Computed values

DFT (PBEsol) predicts that ZrNb₂MoN₄ (space group P2/m) (uniaxially strained by +1.6% along [010]) has an a of 5.028 Å, a unit cell dimension b of 2.976 Å, a lattice parameter c of 5.783 Å, a density of 8.232 g/cm³, a nearest-neighbor distance averaged over all atoms of 2.202 Å and a min. N–1NN distance of 2.173 Å. DFT (PBEsol) predicts that body-centered tetragonal ZnO (P = 6 GPa) (remark: without LO-TO splitting) has a top zone-centre optical mode of 598 1/cm. In the lab, ZnO (P63mc) at ambient pressure shows a highest zone-centre phonon of 551.7 cm⁻¹ (single crystal, 10 K, inelastic neutron scattering). DFT (PBEsol) predicts that L12 FeNi₃ (remark: doubtful) has a ⟨vF⟩ of 3.284 10⁵ m/s. DFT (PBEsol) gives a 2D form of GeSb₂SeTe₃ (under an in-plane biaxial strain of +1%) (remark: doubtful) an electron affinity χ of 4.10 eV. rev-vdW-DF2 predicts that Ge₂BiSb₃Te₈ (space group Pm) (+1.5% biaxial strain parallel to (001)) has a V/N of 32.0 Å³ per atom. DFT-LDA predicts that cubic K₃Sb (P = 1 GPa) has a V/N of 32.6 Å³ per atom. Experimentally, K3Sb (Fm-3m) at ambient pressure has a volume of 38.29 Å³/atom (diffraction). AM05 predicts that HfZr2TiO8 (space group Pmm2) (remark: doubtful: it includes the strain energy of another functional's geometry) has a heat of formation of -3.25 eV atom⁻¹. MACE-MPA-0 (machine-learned potential) predicts that Cu₃Zn₂O₅ (space group R3̄m) has a heat of formation of -0.86 eV atom⁻¹. DFT-LDA predicts that AgIn₂Au (space group Cmmm) (remark: doubtful) has a mean density of states in a window of roughly ±0.2 eV centred on EF of 0.264 states/eV per atom and a ⟨vF⟩ of 11.14 10⁵ m/s. r²SCAN0 predicts that PbHg₅S₃Se₃ (space group Cm) has a calculated Eg of 1.31 eV. GW (G₀W₀@PBE) predicts that zinc blende SiGe has a calculated Eg^dir of 2.543 eV. DFT-LDA gives TaNbN2 (space group Imm2) (remark: doubtful) a directionally averaged hole effective mass (harmonic mean) of 0.797 mₑ. DFT (PBEsol) predicts that Mg₂AsI (space group R3m) (-3% biaxial strain parallel to (0001)) has an E_strained − E_unstrained of 15.64 meV/atom and an average of the two in-plane principal stresses (tension taken as positive) of -2.783 GPa. DFT (PBE) gives zinc blende GaSb (-1% biaxial strain parallel to (001)) a V/N of 29.7 Å³ per atom. SCAN gives Li₂CdGe (space group P6̄m2) a V/N of 18.4 Å³ per atom. hybrid DFT (HSE06) gives Rb2YCuCl6 (space group Fm-3m) a calculated Eg^dir of 4.479 eV. BLYP predicts that LiFePO₄ (space group Pnma) (remark: not the ground state) has a net magnetization of 0.57 Bohr magnetons per atom. Experiment gives it a saturation moment per atom of 0.6286 μB (orthorhombic olivine, single crystal, in a saturating field, 5 K, pulsed-field magnetization). DFT (PBE) gives WIrO6 (space group P4/mmm) (+2.4% uniaxial strain along [001], other dimensions held) a calculated Eg of 0.00 eV. PET-OMat-S (machine-learned potential) predicts that D023 HfAl₃ (uniaxially strained by -1% along [001]) has an E_strained − E_unstrained of 0.871 meV/atom and a uniaxial stress (tension positive) of -1.573 GPa. DFT (r2SCAN) gives GeSi2C2Sn (space group P3m1) (+1.6% uniaxial strain along [11-20], other dimensions held) a mean density of states in a window of roughly ±0.4 eV centred on EF of 0.089 states/eV per atom, an E_strained − E_unstrained of 2.470 meV/atom and a uniaxial stress (tension positive) of 3.208 GPa. DFT (PBE) gives Hf₂Ti₃Mo₃N₈ (space group Pm) (P = 5 GPa) an a of 6.055 Å, a unit cell dimension b of 3.034 Å, a lattice parameter c of 8.967 Å, a density of 9.078 g/cm³, a nearest-neighbor distance averaged over all atoms of 2.101 Å and a min. N–1NN distance of 2.058 Å. DFT (PBEsol) predicts that Mg₃SeTe₂ (space group P3̄m1) has a conduction-band effective mass of 0.23 mₑ. DFT (PBE) predicts that SiO2 (space group P6322) (+2.4% biaxial strain in the (0001) plane, other dimensions held) has a conduction-band effective mass of 0.57 mₑ. Experimentally, SiO2 (amorphous) has an electron mass of 0.5 m_e (film, tunnelling effective mass, thermally grown thin oxide, Fowler-Nordheim tunnelling). AM05 gives CrNbC₂ (space group R3̄m) (remark: doubtful: it includes the strain energy of another functional's geometry) a heat of formation of -0.22 eV atom⁻¹.